When Na4BN2Cl in P4/mmm, tetragonal is calculated with PBEsol, the elastic stiffness coefficient c11 is 57.87 GPa, the elastic stiffness coefficient c12 is 16.33 GPa, the elastic stiffness coefficient c13 is -0.56 GPa, the elastic stiffness coefficient c33 is 0.48 GPa and the elastic stiffness coefficient c44 is -1.62 GPa. We ran SevenNet-l3i5+D3(BJ) (machine-learned potential) on WMoS2Se2 in Pm (+4.5% uniaxial strain along [100]) and found that its energy relative to the unstrained structure is 15.00 meV/atom and its uniaxial tensile stress (negative in compression) is 5.873 GPa. We ran PBE+D3(BJ) on 2H-tungsten diselenide (ε_biax = -2.4% in the (0001) plane) and found that its perpendicular strain ε⊥ along the (0001) normal is 0.949 %. When SnSiO4 in Pc, monoclinic is calculated with PET-OMAD-S (machine-learned potential), the V/N is 17.2 Å^3/atom. We ran PBEsol on diamond-cubic germanium (remark: without LO-TO splitting) and found that its top zone-centre optical mode is 288 cm^-1. Experimentally, it has a highest zone-centre phonon of 300.6 cm⁻¹ (diamond, Raman). We ran LAK on Ga5PAs4 in I-4m2 and found that its formation enthalpy is -0.50 eV atom⁻¹. We ran GLLB-SC on CdZn2Se3 in P3m1, trigonal and found that its mh* (harmonic average over directions) is 0.353 m_0. When CsMn2P2 in I4/mmm (-1.6% biaxial strain in the (001) plane) is calculated with PW91, the density of states within about 0.2 eV of the Fermi energy is 0.698 states/eV per atom, the electron spin polarization in an energy window around EF is -62.61 %, the largest on-site spin moment is 1.772 Bohr magnetons, the energy relative to the unstrained structure is 4.186 meV/atom and the average in-plane stress (tensile positive) is -1.906 GPa. As measured, CsMn2P2 (I4/mmm) has an ordered moment of 2.94 μB (for Mn, at 3.5 K, by neutron diffraction, on a powder). We ran PBE0@PBE on Cs2O6BrCl in Cm, monoclinic and found that its calculated lowest direct band-gap energy E_dir is 6.380 eV. When vanadium monoboride in Fm-3m, cubic is calculated with PBE, the calculated band gap Eg is 0.00 eV. As measured, VB (Cmcm) has a band gap of 0 eV (metallic, no gap). When LaFePS in P4/nmm, tetragonal is calculated with PBEsol, the unit-cell parameter a is 3.867 angstrom, the c lattice constant is 9.471 angstrom, the mass density is 6.045 g/cm3 and the nearest-neighbor distance averaged over all atoms is 2.518 angstrom. When HfSnSi2O8 in I-4m2, tetragonal is calculated with SevenNet-0+D3(BJ) (machine-learned potential), the elastic stiffness coefficient c44 is 87.97 GPa, the ν (Hill average) is 0.303, the isotropic aggregate VP is 7.419 km s⁻¹, the polycrystalline transverse sound velocity is 3.946 km s⁻¹ and the Debye temperature (elastic) is 592.1 K. When Zn3SSe2 in P3m1 (+1% uniaxial strain along [1-100], other dimensions held) is calculated with GLLB-SC, the electron band mass is 0.15 m_0. We ran LDA on CdHg4SSe4 in Imm2, orthorhombic (remark: doubtful: it includes the strain energy of another functional's geometry) and found that its formation enthalpy is -0.26 eV atom⁻¹. When Sn4S5Se3 in R3m (-1.5% uniaxial strain along [1-100]) is calculated with PBEsol, the electron band mass is 0.33 m_0. We ran PBEsol on Cu3AsSe3 in R3c, rhombohedral (remark: doubtful: the gap is so narrow that the bands may be inverted) and found that its mh* (harmonic average over directions) is 1.136 m_0.